First-principles data

## indium scandium nitride In5ScN6 (P31m, No. 157)
GFN1-xTB (tight binding) results
elastic stiffness c44: 18.42 GPa

## osbornite (NTi)
DFT (PBEsol) results
elastic stiffness c44: 165.1 GPa
polycrystalline Poisson's ratio ν (Hill average): 0.234
longitudinal acoustic velocity (polycrystalline average): 10.14 km/s
speed of sound (shear waves, polycrystal): 5.979 km/s
elastic Debye temperature θD: 937.0 K
measured: C44 163 GPa (cubic), Poisson's ratio 0.222 (ceramic, hot isostatically pressed at 180 MPa, about 99.3% dense, vibrating discs), longitudinal speed of sound 9.4 km/s (Brillouin scattering), transverse speed of sound 5.72 km/s (Brillouin scattering), Debye temperature 636 K (B1, calorimetric, computed per mole of metal atoms only, low-temperature specific heat)

## Hf-Mn-Ga compound HfMn6Ga6 (P6/mmm, No. 191)
PET-OMat-S (machine-learned potential) results
elastic stiffness c44: 63.51 GPa
polycrystalline Poisson's ratio ν (Hill average): 0.254
longitudinal acoustic velocity (polycrystalline average): 4.828 km/s
speed of sound (shear waves, polycrystal): 2.773 km/s
elastic Debye temperature θD: 378.7 K

## AlGaO6Se (P-421m, No. 113)
PET-MAD-S 1.6 (machine-learned potential) results
elastic stiffness c44: 138.8 GPa

## TaNb3CP3 (R3m)
MACE-MPA-0 (machine-learned potential) results
elastic stiffness c44: 49.65 GPa

## indium gallium nitride InGaN2 (P4/mmm, No. 123)
DFT (PBEsol) results
elastic stiffness c44: 146.6 GPa

## CSi5 (P3m1, No. 156)
GFN1-xTB (tight binding) results
elastic stiffness c44: 45.15 GPa
polycrystalline Poisson's ratio ν (Hill average): 0.293
hardness (Vickers, empirical estimate): 6.632 GPa
longitudinal acoustic velocity (polycrystalline average): 8.074 km/s
speed of sound (shear waves, polycrystal): 4.365 km/s
elastic Debye temperature θD: 550.4 K

## Al3AsNP (P3m1, No. 156)
PET-OMat-S (machine-learned potential) results
elastic stiffness c44: 37.31 GPa

## KSn2AsBr2 (P-6m2)
SevenNet-l3i5 (machine-learned potential) results
elastic stiffness c44: 0.31 GPa
polycrystalline Poisson's ratio ν (Hill average): 0.442
longitudinal acoustic velocity (polycrystalline average): 2.509 km/s
speed of sound (shear waves, polycrystal): 0.810 km/s
elastic Debye temperature θD: 85.88 K

## In6P2As3Sb (P3m1)
PET-OMAD-S (machine-learned potential) results
elastic stiffness c44: 37.53 GPa
polycrystalline Poisson's ratio ν (Hill average): 0.315
longitudinal acoustic velocity (polycrystalline average): 3.858 km/s
speed of sound (shear waves, polycrystal): 2.004 km/s
elastic Debye temperature θD: 236.0 K

## zirconium tungsten nitride ZrWN2 (P-3m1, No. 164)
PET-OMat-S (machine-learned potential) results
elastic stiffness c44: 231.2 GPa

## Al2AsP (P-4m2, No. 115), at the lattice parameters of Ga2PAs
PET-OMAD-S+D3(BJ) (machine-learned potential) results
elastic stiffness c44: 50.58 GPa
polycrystalline Poisson's ratio ν (Hill average): 0.306
longitudinal acoustic velocity (polycrystalline average): 6.503 km/s
speed of sound (shear waves, polycrystal): 3.437 km/s
elastic Debye temperature θD: 416.4 K

## Pd (Fm-3m)
DFT (PBE) results
elastic stiffness c44: 69.49 GPa
polycrystalline Poisson's ratio ν (Hill average): 0.374
longitudinal acoustic velocity (polycrystalline average): 4.494 km/s
speed of sound (shear waves, polycrystal): 2.018 km/s
elastic Debye temperature θD: 272.0 K
measured: C44 72 GPa (single crystal), Poisson's ratio 0.39 (fcc, 298 K, annealed), longitudinal speed of sound 4.57 km/s (ultrasonic), transverse speed of sound 1932 m/s (polycrystal, 293 K), Debye temperature 283 K (fcc, 0 K, calorimetric)

## Zn5HgSe5Te (P3m1)
PET-OMat-S (machine-learned potential) results
elastic stiffness c44: 19.73 GPa

## C2Hf5N3 (R-3m, No. 166)
PET-MAD-S 1.6 (machine-learned potential) results
elastic stiffness c44: 178.9 GPa
polycrystalline Poisson's ratio ν (Hill average): 0.215
longitudinal acoustic velocity (polycrystalline average): 5.663 km/s
speed of sound (shear waves, polycrystal): 3.413 km/s
elastic Debye temperature θD: 490.6 K

## body-centered cubic Na
r2SCAN meta-GGA results
elastic stiffness c44: 6.18 GPa
polycrystalline Poisson's ratio ν (Hill average): 0.336
measured: C44 4.2 GPa (300 K), Poisson's ratio 0.342 (bcc)

## CoNi6Cu (P4/mmm)
MACE-MPA-0 (machine-learned potential) results
elastic stiffness c44: 129.8 GPa
polycrystalline Poisson's ratio ν (Hill average): 0.294
longitudinal acoustic velocity (polycrystalline average): 6.022 km/s
speed of sound (shear waves, polycrystal): 3.252 km/s
elastic Debye temperature θD: 485.0 K

## Ge5Si9 (R3m, No. 160)
MACE-MPA-0 (machine-learned potential) results
elastic stiffness c44: 39.56 GPa
polycrystalline Poisson's ratio ν (Hill average): 0.262
hardness (Vickers, empirical estimate): 6.903 GPa
longitudinal acoustic velocity (polycrystalline average): 6.433 km/s
speed of sound (shear waves, polycrystal): 3.656 km/s
elastic Debye temperature θD: 436.1 K

## Heusler AlRu2Ti
r2SCAN meta-GGA results
elastic stiffness c44: 98.99 GPa
polycrystalline Poisson's ratio ν (Hill average): 0.306
longitudinal acoustic velocity (polycrystalline average): 6.592 km/s
speed of sound (shear waves, polycrystal): 3.487 km/s
elastic Debye temperature θD: 483.1 K

## Ga3As2Sb (I-4m2)
DFT (PBEsol) results
elastic stiffness c44: 46.17 GPa
polycrystalline Poisson's ratio ν (Hill average): 0.249
hardness (Vickers, empirical estimate): 5.583 GPa
longitudinal acoustic velocity (polycrystalline average): 4.523 km/s
speed of sound (shear waves, polycrystal): 2.615 km/s
elastic Debye temperature θD: 297.1 K

## AlSi6SnZr10 (P-31m, No. 162)
SevenNet-l3i5 (machine-learned potential) results
elastic stiffness c44: 39.74 GPa
polycrystalline Poisson's ratio ν (Hill average): 0.340
longitudinal acoustic velocity (polycrystalline average): 5.498 km/s
speed of sound (shear waves, polycrystal): 2.709 km/s
elastic Debye temperature θD: 339.7 K

## calcium aluminum hafnium oxide CaAl2HfO6 (P4/mmm, No. 123)
MACE-MPA-0 (machine-learned potential) results
elastic stiffness c44: 121.4 GPa
polycrystalline Poisson's ratio ν (Hill average): 0.244
longitudinal acoustic velocity (polycrystalline average): 7.514 km/s
speed of sound (shear waves, polycrystal): 4.371 km/s
elastic Debye temperature θD: 670.7 K

## ZrZn3 (Pm-3m)
WC results
elastic stiffness c44: 78.74 GPa
polycrystalline Poisson's ratio ν (Hill average): 0.298
longitudinal acoustic velocity (polycrystalline average): 4.923 km/s
speed of sound (shear waves, polycrystal): 2.639 km/s
elastic Debye temperature θD: 348.2 K

## wurtzite AsIn
DFT (PBE) results
remark: doubtful
elastic stiffness c44: 19.92 GPa
polycrystalline Poisson's ratio ν (Hill average): 0.290
hardness (Vickers, empirical estimate): 3.580 GPa
longitudinal acoustic velocity (polycrystalline average): 3.896 km/s
speed of sound (shear waves, polycrystal): 2.120 km/s
elastic Debye temperature θD: 226.9 K
measured: AsIn (F-43m): Poisson's ratio 0.282 (isotropic average of measured elastic constants), longitudinal speed of sound 4.2 km/s, transverse speed of sound 2.35 km/s, Debye temperature 249 K (bulk value); AsIn (sphalerite, F-43m): Knoop hardness 3.84 GPa (25 g load)